Calculated properties

crystal  symmetry  system  theory  remark  formation energy from the elements [eV atom⁻¹]  expt.
InIr₄Mg₂Ge₃  P4̄m2  -  PET-OMat-S (machine-learned potential)  -  -0.27  -
Co₃Mo  P6̄m2  -  rVV10  -  0.18  Co3Mo (P63/mmc): formation enthalpy -21.2 kJ/mol (298 K, solid-electrolyte emf data)
NiAl2S4  C2/m  -  DFT-PBEsol  not the ground state; doubtful  -0.83  -
Y₃P₂  R3̄m  -  DFT-HSE06  -  -1.46  -
Hf₂TiS₅Se  Cm  -  PET-OMat-S+D3(BJ) (machine-learned potential)  -  -1.54  -
PtHfS₄  P3̄m1  -  MACE-MPA-0 (machine-learned potential)  doubtful: it includes the strain energy of another functional's geometry  -0.94  -
Fe₃Cr  Pm3̄n  -  DFT-HSE06  doubtful: it includes the strain energy of another functional's geometry  0.13  -
AuAlS2  P42/m  -  DFT-PBEsol  doubtful: it relaxed to a cell whose proportions differ from the given one's by over 8%  -0.65  -
GaAg₂Ba  R3̄m  -  DFT-r2SCAN  -  -0.27  -
Ga₃Zr₂  Cmcm  -  DFT-r2SCAN  -  -0.64  -
ordered Ba₀.₈Ca₀.₂O  I4/m  -  SCAN+rVV10  -  -2.92  -
La3In3Si  Imm2  -  DFT-PBEsol  -  -0.53  -
Cu₃IrSc₄  P4/mmm  -  vdW-DF-cx  -  -0.48  -
Y₂N₃  P3̄m1  -  DFT (LDA)  -  -0.77  -
MgCoSn2O6  R3  -  DFT-PBEsol  -  -1.68  -
titanium monoselenide  P6₃/mmc  -  DFT-HSE06  doubtful: it includes the strain energy of another functional's geometry  -1.19  TiSe (phase not stated): formation enthalpy -222 kJ/mol (298.15 K, provisional value, uncertainty 42 kJ/mol, phase homogeneity range uncertain, calorimetry)
CrHf₈  I4/mmm  -  DFT-r2SCAN  doubtful: it includes the strain energy of another functional's geometry  0.26  -
MnCaF₆  P312  -  WC  -  -2.93  -
CaMg3La2Ni4  C222  -  DFT (LDA)  -  -0.14  -
Hg₃Ni₆V₂Ta  Cmmm  -  PET-OMat-S (machine-learned potential)  -  0.00  -
Al₂Cr₅CN₂  R3̄m  FM spin arrangement  DFT-r2SCAN  doubtful  -0.35  -
MnAu₂  I4/mmm  -  RPA@PBEsol  doubtful: it includes the strain energy of another functional's geometry  -0.27  -
Sn₃Ag₄Ba₂As  P4̄m2  -  PET-OMAD-S (machine-learned potential)  -  -0.40  -
AgNi  Pmma  -  DFT-PBEsol  -  0.28  -
LiCoLa₂C  P4/mmm  -  DFT-HSE06  -  -0.01  -
La₂STeH₂  P3̄m1  -  DFT-PBEsol  -  -1.48  -
WTiO₅  Amm2  -  LAK  doubtful: it includes the strain energy of another functional's geometry  -2.69  -
SnPb₃SeTe₃  R3m  -  MACE-MPA-0 (machine-learned potential)  -  -0.43  -
PtCoRhTa  Pmmm  -  DFT (LDA)  -  -0.57  -
Sn₆Ru₄Y  I4̄2m  -  DFT-r2SCAN  -  -0.33  -
C₁₀H₆Br₂CuI₄N₂  P1̄  -  HSE06+D3(BJ)  doubtful: it includes the strain energy of another functional's geometry  -0.04  -
Pd₁₂V₂NbTi  I4/mmm  -  DFT-PBEsol  -  -0.39  -